Calculated properties

crystal	symmetry	theory	V/N [Å^3/atom]	experimental value
SrTeO4	Pbcn	r2SCAN+rVV10	15.2	volume 15.40 Å³/atom (295 K, diffraction)
manganotapiolite (MnTa2O6)	-	HSE	11.8	MnTa2O6 (Pbcn): volume 11.71 Å³/atom (diffraction)
CuCd24Be7Se32	P-43m, No. 215	r2SCAN+rVV10	25.2	-
Ge4AsTe5	Immm, No. 71	r2SCAN+rVV10	25.9	-
HoTe3	Cmcm	r2SCAN+D3	29.5	volume 29.07 Å³/atom (300 K, diffraction)
Ba6Mo3TeO18	R3, No. 146	HSE	15.0	-
Ba16SbO15	Fmmm	r2SCAN0	22.5	-
YFeB2	Pnma, No. 62	r²SCAN	11.8	-
Ba2W3O10	C2/m	r2SCAN+rVV10	13.4	-
AlSiTe	R-3m	HSE	28.8	-
Sc3NbO	Pm-3m, No. 221	r²SCAN	17.4	-
δ-Ni3Sb	-	r²SCAN	12.5	volume 13.02 Å³/atom (diffraction)
Ta2C	R-3m, No. 166	r²SCAN	13.9	Ta2C (P-3m1): volume 13.77 Å³/atom (293 K, diffraction)
RuBe16Sn8Ge7As32	P-4	r²SCAN	20.9	-
In2BiSe	P-3m1, No. 164	r2SCAN+rVV10	33.7	-
Hf4ZrN4	C2/m, No. 12	r²SCAN	13.0	-
Mn3(PO4)2	P21/c	r2SCAN+rVV10	11.8	volume 12.00 Å³/atom (diffraction)
HoAu3(NO2)4(NO3)16	P-1, No. 2	HSE06+D3	13.3	-
CuPd(CN)4	Cmcm, No. 63	r2SCAN+rVV10	16.0	-
ordered Mg0.8Hg0.2S	R3m, No. 160	r²SCAN	23.3	-
InAlTe3	Cc	r²SCAN	35.1	-
Mn21O40	P1, No. 1	r2SCAN+U	11.0	-
BaBi2Ta2O9	Fmm2, No. 42	HSE	14.4	BaBi2Ta2O9 (I4/mmm): volume 14.09 Å³/atom (diffraction)
Lu3Cu3Ga8	Immm, No. 71	r²SCAN	16.7	-